Computed values

| formula | symmetry | case | method | remark | result | measured |
|---|---|---|---|---|---|---|
| KGaC | P6$_3$/mmc | - | DFT (PBEsol) | - | mean atomic volume 17.7 Å^3/atom | - |
| W$_3$TiN$_4$ | P3m1 | - | vdW-DF2 | doubtful: it includes the strain energy of another functional's geometry | enthalpy of formation -0.55 eV/atom | - |
| LaBiAl$_2$O$_6$ | Imm2 | +3% uniaxial strain along [100], other dimensions held | r2SCAN meta-GGA | - | lowest zone-centre optic mode frequency (negative when imaginary) 37.49 1/cm | - |
| V$_4$MoC$_4$ | I4/m | - | DFT (PBEsol) | - | enthalpy of formation -0.54 eV/atom | - |
| InAl$_3$P$_3$Sb | P3m1 | - | r2SCAN meta-GGA | - | enthalpy of formation -0.47 eV/atom | - |
| antifluorite Na$_2$O | - | - | r2SCAN meta-GGA | - | a-axis length 5.490 Å; density ρ 2.487 g/cm3; mean nearest-neighbour (NN) spacing 2.377 Å; average nearest-neighbor distance around O (CN = 8) 2.377 Å | a = 5.55 Å (295 K), density 2.395 g/cm³ |
| CaAg2As2 | I4/mmm | - | r2SCAN meta-GGA | - | near-Fermi-level density of states (DOS, window half-width ≈ 0.2 eV) 0.370 states/eV per atom; ħω_p (directional average) 3.772 eV; unscreened plasma energy in the basal plane 3.418 eV; bare c-axis plasma frequency ω$_p$,c 4.395 eV; bulk resistivity × MFP, directional mean 20.15 10⁻¹⁶ Ω m²; ρ$_{0λ}$ within the basal plane 25.36 10⁻¹⁶ Ω m² | - |
| WZrC$_2$ | P$\bar{6}$ | - | HSE03 | - | near-Fermi-level density of states (DOS, window half-width ≈ 0.4 eV) 0.375 states/eV per atom | - |